Comparing methods with experiment: volume

C6H8CdCl2N2 (P21/m): calculated: r²SCAN+rVV10 11.38 Å³/atom | expt.: 11.86 Å³/atom (293 K, diffraction)
jalpaite (Ag3CuS2): calculated: optB88-vdW 18.6 Å³/atom; revPBE+D3 16.81 Å³/atom; PBE0 19.19 Å³/atom; r²SCAN 18.33 Å³/atom; RPBE 21.4 Å³/atom; HSE 19.27 Å³/atom; GGA-PBE 19.25 Å³/atom; GGA-PBEsol 17.1 Å³/atom | expt.: 18.41 Å³/atom (diffraction)
helvite (Be3Mn4Si3O12S): calculated: r²SCAN+U 12.41 Å³/atom; GGA-PBEsol 12.06 Å³/atom; GGA-PBE 12.46 Å³/atom; PBE0 12.34 Å³/atom; r²SCAN 12.24 Å³/atom; HSE 12.35 Å³/atom; RPBE 12.86 Å³/atom; DFT-LDA 11.62 Å³/atom | expt.: 12.14 Å³/atom (diffraction)
TaCl4 (C2/m): calculated: PET-MAD (a learned potential that was trained on r²SCAN), at its own relaxed structure and not DFT's 25.96 Å³/atom; GGA-PBE 31.46 Å³/atom; PBE0 30.7 Å³/atom; DFT-LDA 22.32 Å³/atom; PET-OMATPES (a learned potential that was trained on r²SCAN), at its own relaxed structure and not DFT's 26.03 Å³/atom; r²SCAN 26.19 Å³/atom; GGA-PBEsol 26.77 Å³/atom; HSE 30.66 Å³/atom | expt.: 24.57 Å³/atom (diffraction)
Cs5P5Se12 (P-4): calculated: HSE 35.8 Å³/atom; MS2 35.03 Å³/atom; optB86b-vdW 32.59 Å³/atom; GGA-PBEsol 32.67 Å³/atom; DFT-LDA 30.33 Å³/atom; PBE0 35.71 Å³/atom; rVV10 33.25 Å³/atom; GGA-PBE 36.33 Å³/atom | expt.: 33.46 Å³/atom (292 K, diffraction)
NdS2 (P4/nmm): calculated: r²SCAN 21.66 Å³/atom | expt.: 21.65 Å³/atom (diffraction)
KClO3 (Pnma): calculated: PET-MAD-S 1.6 (machine-learned potential) 17.14 Å³/atom; GGA-PBEsol 17.26 Å³/atom; MACE-MPA-0 (machine-learned potential) 19.17 Å³/atom; GGA-PBE 18.72 Å³/atom; DFT-LDA 15.58 Å³/atom; r²SCAN 17.03 Å³/atom; SevenNet-0 (machine-learned potential) 18.54 Å³/atom | expt.: 17.35 Å³/atom (296 K, diffraction)
C9H6FNO3S (P-1): calculated: DFT-LDA 9.589 Å³/atom; PBEsol+D3 9.899 Å³/atom; r²SCAN+D3(BJ) 10.43 Å³/atom; r²SCAN+rVV10 10.27 Å³/atom; HSE06+D3 10.77 Å³/atom; rVV10 10.44 Å³/atom; r²SCAN+D3(BJ)-ATM 10.57 Å³/atom | expt.: 11.53 Å³/atom (298 K, diffraction)
C8H24N6NiO4 (P-1): calculated: LDA+U 7.189 Å³/atom; rVV10 7.995 Å³/atom; r²SCAN+rVV10 7.713 Å³/atom | expt.: 8.43 Å³/atom (296 K, diffraction)
Zn2(PO4)(OH) (P-1): calculated: GGA-PBE 10.99 Å³/atom; SevenNet-0 (machine-learned potential) 11.32 Å³/atom; GGA-PBEsol 10.76 Å³/atom; r²SCAN+D4 10.63 Å³/atom; MACE-MPA-0 (machine-learned potential) 11.39 Å³/atom; r²SCAN 10.8 Å³/atom; DFT-LDA 10.28 Å³/atom; r²SCAN+rVV10 10.6 Å³/atom | expt.: 10.82 Å³/atom (diffraction)
PrRuSi2 (P21/m): calculated: SevenNet-0 (machine-learned potential) 18.82 Å³/atom; GGA-PBE 18.87 Å³/atom; GGA-PBEsol 17.85 Å³/atom; r²SCAN 18.7 Å³/atom | expt.: 18.32 Å³/atom (diffraction)
Ba3Co10O17 (R-3m): calculated: r²SCAN+U 11.12 Å³/atom; r²SCAN+rVV10 10.87 Å³/atom; r²SCAN 11.06 Å³/atom | expt.: 11.20 Å³/atom (296 K, diffraction)
NdB6 (Pm-3m): calculated: rev-vdW-DF2 10.02 Å³/atom; AM05 9.9 Å³/atom; r²SCAN 10.06 Å³/atom; GGA-PBE 10.1 Å³/atom; PBE0 9.98 Å³/atom; DFT-LDA 9.68 Å³/atom; GGA-PBEsol 9.92 Å³/atom; optB86b-vdW 10.05 Å³/atom | expt.: 10.05 Å³/atom (diffraction)
K2B10O14(OH)4·H2O (P-1): calculated: r²SCAN 10.46 Å³/atom | expt.: 10.44 Å³/atom (100 K, diffraction)
ottemannite (Sn2S3) (Pnma): calculated: HSE 25.32 Å³/atom; GGA-PBEsol 22.9 Å³/atom; r²SCAN 24.88 Å³/atom; GGA-PBE 25.56 Å³/atom; PET-MAD-S 1.6 (machine-learned potential) 24.67 Å³/atom; PBEsol0 23.31 Å³/atom | expt.: 23.28 Å³/atom (diffraction); 23.34 Å³/atom (diffraction)
double perovskite Ca2InNbO6: calculated: revPBE+D3 12.56 Å³/atom; HSE 12.45 Å³/atom; DFT-LDA 11.99 Å³/atom; r²SCAN+D3 12.37 Å³/atom; GGA-PBE 12.82 Å³/atom; GGA-PBEsol 12.37 Å³/atom; PBE0 12.44 Å³/atom; r²SCAN 12.49 Å³/atom | expt.: 12.52 Å³/atom (diffraction)